Computed values

## Pt2PdNi3 (C2), Co substituting for Ni (site 3 of 3), 1 in 18
r²SCAN results
energy of substitution: 0.06 eV

## Pd5Al2 (C2/c), (001) surface, 3.6 Å film
r2SCAN+SOC results
workfunction: 4.38 eV

## Ag₂GeLaSn (I4mm, #107)
PBEsol results
elastic stiffness c33: 131.1 GPa
elastic stiffness c44: 49.81 GPa
Poisson's ratio from the Hill-averaged bulk and shear moduli: 0.293
longitudinal acoustic velocity (polycrystalline average): 4.109 km/s
polycrystalline shear wave velocity: 2.223 km/s
Debye temperature ΘD from the average sound velocity: 263.7 K

## S₃Sc₂ (R3̄c, #167)
HISS results
calculated smallest direct gap: 3.355 eV
observed: S3Sc2 (Fddd): band gap 2.8 eV

## Pt₆Rh₂Ru(010) surface (C2/m, #12), film 7.7 angstroms in thickness
HSE06 results
N(E) within ~0.2 eV of EF: 0.935 states/eV per atom

## AlNbO₇Sc₂(010) surface (Cm, #8), film 8.9 angstroms in thickness
HSE06 results
electron affinity: 1.98 eV

## La8SiSb5 (I-4), neutral La interstitial, 28-atom cell
r2SCAN+SOC results
N(E) within ~0.4 eV of EF: 0.833 states/eV per atom

## Ca₃N₃Ta (Cmcm, #63), neutral argon at an interstitial site, 28-atom supercell, referenced to the pure elements
PBEsol results
formation energy E_f: 4.29 eV

## Ga8NP7 (R3), neutral Ga vacancy (site 4 of 4), 32-atom cell
mTASK results
calculated largest spacing between adjacent energy levels near the Fermi level: 0.932 eV
calculated ε(lowest unoccupied) − ε(highest occupied): 0.000 eV

## PSY (Pnma, #62), tellurium-for-sulfur substitution (site 2 of 2), site fraction 1/16
DD-r2SCANH results
calculated largest spacing between adjacent energy levels near the Fermi level: 0.878 eV
calculated ε(lowest unoccupied) − ε(highest occupied): 0.878 eV

## NbPd₈Ti₂(001) surface (C2/m, #12), film 12.0 angstroms in thickness
r²SCAN results
surface formation energy: 1.90 J m⁻²

## AsF₅ORb₂ (I4mm, #107)
PBEsol+D3(BJ) results
remark: doubtful: it includes the strain energy of another functional's geometry
ΔHf: -2.36 eV/atom

## L21 InPd₂Zr
MS-PBEl results
N(E) within ~0.2 eV of EF: 0.639 states/eV per atom
mean magnitude of the group velocity on the Fermi surface: 4.395 10⁵ m/s

## β-BaF₆Zr
HSE06 results
V/N: 15.1 Å³/atom
observed: volume 15.02 Å³/atom (293 K, diffraction)

## S₂TaTe₂Zr (P3m1, #156), neutral tellurium vacancy (next to 3 Ta), 24-atom supercell, referenced to the pure elements
PET-OMAD-S (machine-learned potential) results
remark: doubtful: it includes the strain energy of another functional's geometry
formation energy E_f: 1.60 eV

## CGe₃Si₃Sn (Amm2, #38), bismuth-for-silicon substitution (4-fold site), site fraction 1/12
PBEsol results
lattice constant a: 3.753 angstrom
cell parameter along the b axis: 8.160 angstrom
unit cell dimension c: 10.04 angstrom
average distance from the impurity site to the 2 nearest atoms: 2.718 angstrom
relative change in mean atomic volume: 4.535 %

## Cu2FeAlO4 (P-3m1), (11-20) surface, 5.6 Å film
HSE06 results
calculated bandgap energy: 1.68 eV

## CuAu-ordered CuInS₂ (P4̄m2, #115), bromine-for-sulfur substitution, site fraction 1/16
r²SCAN results
energy of substitution: 1.26 eV

## SSbSc₂(112̄0) surface (R3̄m, #166), film 9.5 angstroms in thickness
r²SCAN results
surface formation energy: 0.95 J m⁻²

## B8N3P4As (Pmm2), neutral B vacancy (site 2 of 6), 64-atom cell, from the pure elements
PET-OMat-S (machine-learned potential) results
formation energy E_f: 1.89 eV

## Al₃As₃GaP (Pmm2, #25), zinc-for-gallium substitution, site fraction 1/4
r2SCAN+D3(BJ)-ATM results
remark: doubtful
energy of substitution: 1.03 eV

## TiV3In2C2 (P3m1), Zr substituting for Ti, 1 in 4
mBEEF results
remark: doubtful: it includes the strain energy of another functional's geometry
energy of substitution: 0.37 eV

## AgBa₂Ga₄Ge₃ (P4̄m2, #115), neutral barium vacancy, 30-atom supercell, referenced to the pure elements
PBEsol results
formation energy E_f: 2.93 eV

## Ti2MnCo6As6 (R-3)
BEEF-vdW results
remark: doubtful: it includes the strain energy of another functional's geometry
ΔHf: -0.26 eV/atom

## Au₅CaLa₄, (110) film, parent-cubic {110} orientation, with a thickness of about 10 Å
HSE06 results
calculated bandgap energy: 0.00 eV

## RbSb (P21/c), Si substituting for Sb (8-fold site), 1 in 16
RS-DDH results
calculated largest spacing between adjacent energy levels near the Fermi level: 1.039 eV
calculated ε(lowest unoccupied) − ε(highest occupied): 1.039 eV
cell spin magnetic moment: 1 Bohr magnetons
maximum local spin moment: 0.285 Bohr magnetons
observed: undoped RbSb (P212121): band gap 0.88 eV

## Ba2Se3 (Cmc21), (010) surface, 17.6 Å film
r²SCAN results
electron affinity: 2.43 eV

## AlCu₅Zn₂(100) surface (I4/mmm, #139), film 3.7 angstroms in thickness
HSE12s results
calculated bandgap energy: 0.00 eV

## As₃Ba₂Ta (Cmcm, #63), neutral copper at an interstitial site, calculated in a cell of 24 atoms
r²SCAN results
N(E) within ~0.4 eV of EF: 0.243 states/eV per atom

## δ-Al₃Pd₂, beryllium-for-palladium substitution, site fraction 1/18
r²SCAN results
energy of substitution: 2.14 eV

## Ag7Cu3 (P4/mmm)
PBEsol results
bulk elastic modulus: 129 GPa

## P₃Ti₅ (P6₃/mcm, #193), vanadium-for-titanium substitution (5-fold site), site fraction 1/20
optPBE-vdW results
N(E) within ~0.4 eV of EF: 0.866 states/eV per atom